First-principles data

crystal; space group; system; theory; volume [Å³/atom]; measured
HfGeO4; Cmmm; -; PET-OMat-S (machine-learned potential); 11; HfGeO4 (I41/a): volume 10.34 Å³/atom (diffraction)
zinc blende cadmium(II) selenide; -; -; DFT (PBEsol); 28; CdSe (P63mc): volume 28.05 Å³/atom (diffraction)
LaAl2Sb2; P-3m1; -; DFT (PBE); 28; -
orthorhombic silicon(IV) sulfide; -; uniaxial [100] strain of +1.2%; PBEsol+D3; 23; unstrained SiS2 (Ibam): volume 24.96 Å³/atom (diffraction)
monoclinic Mg4Te3Se; Cm; -; DFT (PBEsol); 31; -
tetragonal intermetallic ZrWAl6; P4/mmm; -; DFT (PBEsol); 16; -
antiperovskite rubidium auride oxide; -; -; r2SCAN+rVV10; 33; volume 33.29 Å³/atom (diffraction)
tetragonal intermetallic Ti2Ag; I4/mmm; -; PET-OMat-S (machine-learned potential); 17; -
antifluorite disodium selenide; -; (001) in-plane biaxial strain of +1%; r2SCAN+D3(BJ); 26; unstrained Na2Se (Fm-3m): volume 26.31 Å³/atom (diffraction)
K2NaAlF6; Fm-3m; -; CHGNet 0.3.0 (machine-learned potential); 14; volume 13.36 Å³/atom (diffraction)
hexagonal scandium monosulphide (ScS); P6_3/mmc; -; optB88-vdW; 18; ScS (Fm-3m): volume 17.23 Å³/atom (diffraction)
diamond (carbon); -; under 15 GPa pressure; non-SCC DFTB (tight binding); 6; C (Fd-3m) at ambient pressure: volume 5.67 Å³/atom (diffraction)
GaBNAs; P-6m2; -; PBE+D3(BJ); 16; -
trigonal intermetallic PdNiSn2; P-3m1; -; optB86b-vdW; 19; -
cubic potassium metatantalate (KTaO3); Pm-3m; (001) in-plane biaxial strain of -1%; PET-OMAD-S+D3(BJ) (machine-learned potential); 12; unstrained KTaO3 (Pm-3m): volume 12.69 Å³/atom (298 K, diffraction)
trigonal InAlAsSb; P3m1; -; DFT (PBEsol); 29; -
tetragonal titanium diantimonide (TiSb2); I4/mcm; -; MACE-MPA-0 (machine-learned potential); 22; volume 21.42 Å³/atom (293 K, diffraction)
cubic Li4Zn4PN3; P-43m; -; DFT (PBEsol); 11; -
rhombohedral TiWGe (titanium tungsten germanide); R3m; -; DFT (PBE); 16; -
body-centered cubic molybdenum; -; -; PET-OMAD-S (machine-learned potential); 15; volume 15.57 Å³/atom (diffraction)
tetragonal InAlP2 (indium aluminum phosphide); P-4m2; uniaxial [100] strain of -2.4%; DFT (PBE); 23; -
bcc elemental barium; -; under 4.5 GPa pressure; DFT-LDA; 39; Ba (Im-3m) at ambient pressure: volume 63.44 Å³/atom (300 K, diffraction)
tetragonal TiSiC2; P-4m2; (110) in-plane biaxial strain of -2%; MACE-MPA-0 (machine-learned potential); 12; -
rhombohedral calcium carbodiimide (CaCN2); R-3m; uniaxial [0001] strain of +4.5%; DFT (PBEsol); 14; unstrained CaCN2 (R-3m): volume 14.54 Å³/atom (diffraction)